{"formula": "MoSeTe", "sg": "R3m", "xc": "SevenNet-0+D3(BJ) (machine-learned potential)", "lowest zone-center optical phonon frequency (negative if imaginary) [cm-1]": 95.64}
{"formula": "monoclinic Mg3Al2N4", "sg": "C2/c", "case": "+2.4% uniaxial strain along [100], other dimensions held", "xc": "DFT (PBE)", "reciprocal of the direction-averaged inverse hole effective mass [m0]": 1.645}
{"formula": "zinc-blende InAs", "sg": "F-43m", "case": "+2.4% biaxial strain in the (111) plane", "xc": "DFT (PBEsol)", "E_strained − E_unstrained [meV atom⁻¹]": 10.77, "average in-plane stress (tensile positive) [GPa]": 2.519}
{"formula": "rhombohedral Hf2Nb3C5", "sg": "R-3m", "xc": "MACE-MPA-0 (machine-learned potential)", "cell volume per atom [A^3/atom]": 12}
{"formula": "orthorhombic SiZr2GeO8", "sg": "Pmm2", "case": "at 0.5 GPa", "xc": "PBE+D3(BJ)", "remark": "doubtful", "reciprocal of the direction-averaged inverse hole effective mass [m0]": 1.324}
{"formula": "rhodium", "xc": "DFT (PBE)", "total DOS at the Fermi energy [states/eV per atom]": 1.352, "mean carrier speed at the Fermi energy [10⁵ m/s]": 5.967, "Hill-averaged shear modulus GH [GPa]": 155.4, "Hill-averaged Young's modulus [GPa]": 388.2, "stiffness matrix element C11 [GPa]": 415.1, "stiffness matrix element C12 [GPa]": 179.5, "experiment": "shear modulus = 153 GPa, Young's modulus = 378.54 GPa, C11 = 413 GPa (fcc, 300 K), C12 = 193.5 GPa (single crystal, 300 K)"}
{"formula": "zinc oxide", "case": "at 2 GPa", "xc": "DFT (PBEsol)", "remark": "doubtful", "one-third of the trace of the high-frequency dielectric tensor": 5.622, "experiment": "ZnO (P63mc) at ambient pressure: electronic permittivity = 3.76"}
{"formula": "orthorhombic BaHfInGe2", "sg": "Cmmm", "xc": "PET-OMAD-S (machine-learned potential)", "Hill-averaged shear modulus GH [GPa]": 20.52, "Hill-averaged Young's modulus [GPa]": 54.98, "Hill-averaged Poisson ratio": 0.340, "polycrystalline longitudinal sound velocity [km s⁻¹]": 3.277, "transverse acoustic velocity vT in polycrystalline form [km s⁻¹]": 1.613, "θD^el [K]": 186.3}
{"formula": "rhombohedral SbFeNi2O6", "sg": "R3", "case": "-2% biaxial strain in the (0001) plane", "xc": "DFT (PBE)", "length of lattice vector a [angstrom]": 5.007, "lattice parameter c [angstrom]": 14.12, "mass density [g/cc]": 6.351, "mean nearest-neighbor separation [angstrom]": 1.957, "d_min(O–first shell) [angstrom]": 1.921, "maximum distance from O to its first-shell neighbors [angstrom]": 2.171}
{"formula": "rhombohedral ordered Mg0.2Zn0.8S", "sg": "R3m", "xc": "PBE+D4", "remark": "doubtful: it includes the strain energy of another functional's geometry", "ΔEf [eV per atom]": -1.0}
{"formula": "trigonal Sn2CSi", "sg": "P3m1", "xc": "DFT (PBE)", "ΔEf [eV per atom]": 0.6}
{"formula": "D019 Fe3Sn", "case": "spins alternating (0001) planes", "xc": "DFT (PBE)", "total magnetic moment per atom [μB/atom]": 0.0, "experiment": "Fe3Sn (P63/mmc): saturation moment per atom = 1.7 μB (single crystal, 2 K, SQUID magnetometry)"}
{"formula": "ordered W0.5Mo0.5O3", "case": "isolated sheet, -1.2% biaxial strain in its plane", "xc": "DFT (PBE)", "E_strained − E_unstrained [meV atom⁻¹]": 4.634, "mean normal membrane stress (tension positive) [N/m]": -3.295}
{"formula": "monoclinic LiAgH2O2", "sg": "Pm", "xc": "DFT (PBE)", "ΔEf [eV per atom]": -0.9}
{"formula": "orthorhombic Fe2CoPt", "sg": "Amm2", "case": "+3% uniaxial strain along [001]", "xc": "r2SCAN meta-GGA", "total magnetic moment per atom [μB/atom]": 2.1}
{"formula": "wurtzite indium phosphide", "sg": "P63mc", "xc": "PBE+D2", "cell volume per atom [A^3/atom]": 25, "experiment": "InP (F-43m): volume = 25.41 Å³/atom (diffraction)"}
{"formula": "YIn2GaAs4", "sg": "Pmm2", "xc": "r2SCAN meta-GGA", "density of states N(E) averaged over approximately EF ± 0.2 eV [states/eV per atom]": 0.466}
{"formula": "Sb", "sg": "Pm-3m", "case": "at 4 GPa", "xc": "DFT (PBEsol)", "theoretical bandgap [eV]": 0.0, "experiment": "Sb (amorphous) at ambient pressure: band gap = 0.1 eV"}
{"formula": "Sr2MgWO6", "sg": "I4/m", "case": "-1% biaxial strain in the (001) plane", "xc": "DFT (PBE)", "E_strained − E_unstrained [meV atom⁻¹]": 1.803, "average in-plane stress (tensile positive) [GPa]": -2.276}
{"formula": "GeSi5", "sg": "I-4m2", "xc": "GW (G0W0@PBE)", "theoretical minimum direct energy gap [eV]": 1.116}
{"formula": "tetragonal SnPbSi14", "sg": "P-42m", "xc": "PET-OMat-S (machine-learned potential)", "bulk modulus K [GPa]": 76}
{"formula": "tetragonal ordered InP0.2As0.8", "sg": "I-4", "case": "+1% biaxial strain in the (001) plane", "xc": "SevenNet-0 (machine-learned potential)", "lowest zone-center optical phonon frequency (negative if imaginary) [cm-1]": 58.88}
{"formula": "tetragonal KMgSb", "sg": "P4/nmm", "xc": "PET-OMat-S (machine-learned potential)", "Hill-averaged shear modulus GH [GPa]": 13.97, "Hill-averaged Young's modulus [GPa]": 34.56, "stiffness matrix element C11 [GPa]": 50.83, "stiffness matrix element C12 [GPa]": 7.61, "stiffness matrix element C13 [GPa]": 12.57, "stiffness matrix element C33 [GPa]": 32.43}
{"formula": "platinum ditelluride", "case": "isolated sheet", "xc": "DFT (PBEsol)", "in-plane ⟨Y2D⟩ [N/m]": 62.62}